Simulation summary

## enargite-type copper selenophosphate
DFT-HSE06 results
calculated least direct gap: 1.29 eV
calculated band gap with spin-orbit coupling: 1.25 eV
density: 5.36 g/cm³
energy above competing phases: -65 meV/atom
experimental value: band gap 1.35 eV (optical band gap)